[rev-vdW-DF2] trigonal Mo1 Nb1 Se4 in P-3m1, +0.75% uniaxial strain parallel to [11-20]: density of states N(E) averaged over approximately EF ± 0.4 eV = 0.413 states/eV per atom, total energy per atom referenced to zero strain = 0.460 meV per atom, longitudinal stress in uniaxial tension (+) or compression (−) = 1.038 GPa
[r2SCAN+rVV10] Mo4TiSTe9 in Cm: density of states N(E) averaged over approximately EF ± 0.4 eV = 0.336 states/eV per atom
[DFT-LDA] monoclinic Re1 S1 Se1 in Pm: density of states N(E) averaged over approximately EF ± 0.4 eV = 0.324 states/eV per atom
[HISS] hexagonal Ge6 Pd6 Ti1 in P6/mmm: density of states N(E) averaged over approximately EF ± 0.4 eV = 0.289 states/eV per atom, spin polarization around the Fermi energy = 10.99 %, maximum local spin moment = 1.506 μ_B
[HSE12s] monoclinic As3 Lu3 P2 Sb1 Sc3 in Cm: density of states N(E) averaged over approximately EF ± 0.4 eV = 0.087 states/eV per atom
[N12] Nb4Ru3PtSi8 in I-42m, on the lattice of Nb4Ni3PtSi8: density of states N(E) averaged over approximately EF ± 0.4 eV = 0.696 states/eV per atom
[mBEEF] Os2Rh5Cu in I4/mmm, on the lattice of Fe2Rh5Cu: density of states N(E) averaged over approximately EF ± 0.4 eV = 1.151 states/eV per atom
[DFT (PBEsol)] orthorhombic Hf1 In1 Zr6 in Amm2, +1.6% [001] uniaxial strain, lateral dimensions fixed: density of states N(E) averaged over approximately EF ± 0.4 eV = 1.241 states/eV per atom, total energy per atom referenced to zero strain = 2.919 meV per atom, longitudinal stress in uniaxial tension (+) or compression (−) = 2.482 GPa
[HSE12s] tetragonal Co2 Sc1 Sn1 in P4/mmm, ordered P4/mmm structure with 33% unlike-atom pairs: density of states N(E) averaged over approximately EF ± 0.4 eV = 0.400 states/eV per atom, spin polarization around the Fermi energy = -45.18 %, maximum local spin moment = 1.774 μ_B; vs experiment: Co2 Sc1 Sn1 (Fm-3m): ordered moment 0.55 μB (for Co, magnetization at 5 K)
[DFT (PBEsol)] monoclinic Ag3 Cu1 Ti4 Zr4 in Cm: density of states N(E) averaged over approximately EF ± 0.4 eV = 0.857 states/eV per atom
[r2SCAN+SOC] monoclinic Mo3 S7 Se1 Ta1 in Cm: density of states N(E) averaged over approximately EF ± 0.4 eV = 0.252 states/eV per atom
[GFN1-xTB (tight binding)] orthorhombic Mo3 S8 V1 in Cmcm (remark: doubtful: it relaxed to a cell whose proportions differ from the given one's by over 8%): density of states N(E) averaged over approximately EF ± 0.4 eV = 0.675 states/eV per atom, energy per atom referenced to the Pmm2 atomic arrangement = 30.09 meV per atom